First-principles data

compound & space group & case & theory & remark & result & observed \\
\hline
BiMn$_{2}$LiO$_{4}$ & P4/nmm & - & PBE+U & - & unit-cell parameter a 7.133 Å; lattice parameter c 4.644 Å & - \\
Ag$_{3}$Au & Cmmm & - & r2SCAN & - & density of states within about 0.2 eV of the Fermi energy 0.262 states/eV per atom; mean magnitude of the group velocity on the Fermi surface 12.77 10⁵ m/s & - \\
silicon & Pm-3m & at 10 GPa & PBE & - & elastic constant C$_{44}$ 4.56 GPa & - \\
WVZr & Imma & +1.2% biaxial strain in the (010) plane & PBE & - & average volume per atom 18 A^3/atom & - \\
NbCo2NiSi2 & Pmn21 & - & RPBE & doubtful: it includes the strain energy of another functional's geometry & formation energy per atom -0.5 eV per atom & - \\
ordered Mg$_{0.5}$Zn$_{0.5}$Se & P3m1 & +2.4% biaxial strain in the (0001) plane & PBE & - & out-of-plane strain normal to (0001) -1.713 % & - \\
KF & Fm-3m & - & PBE & - & average volume per atom 20 A^3/atom & volume = 19.11 Å³/atom (diffraction) \\
anatase hafnium dioxide & I4$_{1}$/amd & at 9 GPa & WC & doubtful & directionally averaged hole effective mass (harmonic mean) 1.570 m0 & - \\
bismuth trichloride & Pm-3m & - & HSEsol & - & calculated min. direct gap 1.546 eV & - \\
CaSrCs$_{5}$P$_{3}$ & I-4m2 & - & SCAN & - & effective mass of electrons 0.44 m0 & - \\
palmierite-type strontium orthovanadate & - & +1.2% uniaxial strain along [0001] & r2SCAN & - & lowest zone-center optical phonon frequency (negative if imaginary) -65.16 1/cm; mean clamped-ion dielectric constant 3.586; directionally averaged long-wavelength refractive index 1.894; n$_{e}$ − n$_{o}$ 0.012 & - \\
Pb$_{2}$Hg$_{2}$Mn & Fmmm & - & PBEsol & doubtful & lattice parameter c 8.896 Å & - \\